At the LDA level, Pb$_5$S$_4$Se (I4/mmm) shows a lattice parameter a of 4.160 Å, a length of lattice vector c of 29.39 Å, a crystal density of 8.118 g/cm³, an average nearest-neighbor distance ⟨d$_{NN}$⟩ of 2.915 Å and a shortest nearest-neighbor distance of 2.898 Å.
At the PBE level, N substituting for O (1-fold site) in tetragonal PbTiO3 (P4mm) (under +0.5% of biaxial strain in the (001) plane, 8.33% N) (remark: doubtful) shows a calculated width of the largest electronic gap close to E$_F$ of 1.508 eV.
At the PBE level, In substituting for Zn in Mg4ZnO5 (Immm) (1 in 5) (remark: doubtful: it includes the strain energy of another functional's geometry) shows an energy of substitution of 2.68 eV.
According to PBE, MoSn$_2$(0001) surface (P6$_2$22) (t$_{film}$ = 12.3 Å) (remark: doubtful: it includes the strain energy of another functional's geometry) has a surface formation energy of 0.93 J m-2.
According to PBEsol, α-sodium disulfide(10$\bar{1}$0) surface (t$_{film}$ = 17.6 Å) has an ionisation energy of 3.68 eV.
According to PET-OMat-S (machine-learned potential), Bi$_3$S$_3$SbTe$_3$ (Cm) has a lowest zone-center optical phonon frequency (negative if imaginary) of 30.79 cm-1.
According to PBE+D3(BJ), a substitutional carbon impurity at the nitrogen site in BGaNP (P$\bar{6}$m2) (1 in every 9 substituted) has a net magnetic moment of the simulation cell (spin only) of 0.998 μB and a maximum local spin moment of 0.335 μB.
According to PBEsol, AgNi(10$\bar{1}$0) surface (R$\bar{3}$m) (t$_{film}$ = 3.9 Å) has a surface formation energy of 1.56 J m-2.
According to r2SCAN, H$_3$LiMg(11$\bar{2}$0) surface (R3c) (t$_{film}$ = 9.9 Å) (remark: doubtful: it includes the strain energy of another functional's geometry) has a surface formation energy of 0.68 J m-2.
According to PET-OMat-S (machine-learned potential), rock-salt barium sulphide(110) surface (t$_{film}$ = 6.8 Å) has a surface formation energy of 0.70 J m-2.
At the HSE06@PBE level, wurtzite aluminium phosphide shows a calculated minimum vertical band gap of 3.225 eV. In experiments on AlP (F-43m), the smallest direct gap is 3.62 eV.
According to PBE, a neutral vacant silicon site (site 1 of 2) in C$_2$SiTa (P3m1) (32 atoms/cell) has a mean outward relaxation of the nearest neighbours around the defect of 0.218 Å and a displacement d$_{max}$ of the most displaced host atom of 0.265 Å.
At the LDA level, CNTi$_4$ (Cmmm) shows a lattice parameter a of 6.930 Å, a b lattice parameter of 6.937 Å and a length of lattice vector c of 3.036 Å.
According to RPBE, a (001) slab of stishovite (silicon dioxide) (P4$_2$/mnm) (t$_{film}$ = 4.0 Å) (remark: doubtful: it includes the strain energy of another functional's geometry) has a surface formation energy of 2.74 J m-2. In the lab, SiO2 (amorphous) shows a mean surface energy of 0.26 J/m² (296 K, total surface energy (enthalpy), heat of solution).
According to r2SCAN, a substitutional boron impurity at the silicon site (site 3 of 9) in GeSi$_9$ (Cm) (1 in every 27 substituted) has a lattice parameter a of 6.638 Å, a b lattice parameter of 3.834 Å, a length of lattice vector c of 15.71 Å, a ⟨d⟩ from the doped site to its 4 NNs of 2.104 Å and a per-atom volume change ΔV/V$_0$ of -2.753 %.
At the RPBE level, β-gallium(III) oxide(100) surface (t$_{film}$ = 12.1 Å) shows an electron affinity (EA) of 4.81 eV. In the lab, it shows an electron affinity of 4 eV (single crystal, (100) face, photoemission spectroscopy).
At the PET-MAD-S 1.6 (machine-learned potential) level, Au$_2$MgPbSn$_2$ (R3m) shows an elastic constant C$_{44}$ of 21.74 GPa.
At the PBE level, Si$_5$Sn(11$\bar{2}$0) surface (P3m1) (8.0 Å film with H-terminated surfaces) shows an ionisation energy of 4.71 eV.
According to r2SCAN, a substitutional oxygen impurity at the nitrogen site in osbornite (titanium mononitride) (6.25% O-doped) has a density of states within about 0.4 eV of the Fermi energy of 0.402 states/eV per atom.
At the PET-MAD-S 1.6+D3(BJ) (machine-learned potential) level, NaYF4 (R-3m) shows a V/N of 13.6 Å^3/atom.
At the AM05 level, bcc iron(001) surface (t$_{film}$ = 7.0 Å) (remark: doubtful: it includes the strain energy of another functional's geometry) shows a surface formation energy of 3.17 J m-2. As measured, Fe (Im-3m) has a mean surface energy of 2.1 J/m² (generally measured just below the melting point).
At the HSE06 level, a 2D slab of indium monoselenide shows an ionisation energy of 6.05 eV.
According to PBEsol, a substitutional sulfur impurity at the nitrogen site (next to 2 Nb and 4 Ta) in N$_3$Nb$_2$Ta (Amm2) (16.7% S-doped) has a lattice parameter a of 2.923 Å, a b lattice parameter of 2.989 Å, a length of lattice vector c of 15.70 Å, a ⟨d⟩ from the doped site to its 6 NNs of 2.344 Å and a per-atom volume change ΔV/V$_0$ of 7.359 %.
According to PBEsol, F substituting for S (site 1 of 3) in HgS (P63mc) (1 in 18) has a lattice parameter a of 4.187 Å, a length of lattice vector c of 20.33 Å, a ⟨d⟩ from the doped site to its 4 NNs of 2.881 Å and a per-atom volume change ΔV/V$_0$ of 1.129 %.
At the PBE level, a substitutional aluminum impurity at the zinc site (site 3 of 3) in Cd$_2$MgO$_6$Zn$_3$ (P3m1) (16.7% Al-doped) (remark: doubtful) shows a net magnetic moment of the simulation cell (spin only) of 0.100 μB and a maximum local spin moment of 0.018 μB.
At the r²SCAN+D3(BJ) level, GeN$_4$Si$_2$(010) surface (P2$_1$/m) (t$_{film}$ = 7.4 Å) shows a calculated minimum vertical band gap of 1.311 eV.
At the PBEsol level, GaInTe$_5$(100) surface (I$\bar{4}$) (t$_{film}$ = 4.0 Å) (remark: doubtful: the cell's symmetry or starting geometry may have kept it from a lower structure) shows an electron affinity (EA) of 4.86 eV.
At the PBEsol level, Mn$_2$Te$_3$Zn (P$\bar{3}$m1) shows a density of states within about 0.4 eV of the Fermi energy of 0.575 states/eV per atom, a spin polarization near E$_F$ of -12.37 % and a maximum local spin moment of 3.781 μB.
According to PBEsol, B2 CaCd(110) surface (t$_{film}$ = 16.0 Å) has an E$_{vac}$ − E$_F$ of 3.24 eV.
According to optB88-vdW, a neutral vacant antimony site in Ba$_2$BiSb$_2$ (C2/m) (25-atom simulation cell, with respect to the elemental phases) has a ΔE$_f$ of 0.84 eV.
At the PBE+D3 level, GeO$_4$Si(001) surface (P2$_1$) (t$_{film}$ = 7.0 Å) shows a calculated minimum vertical band gap of 2.969 eV.
According to PBEsol, AsBiLuY(11$\bar{2}$0) surface (R3m) (t$_{film}$ = 8.4 Å) (remark: doubtful) has a density of states within about 0.2 eV of the Fermi energy of 0.238 states/eV per atom.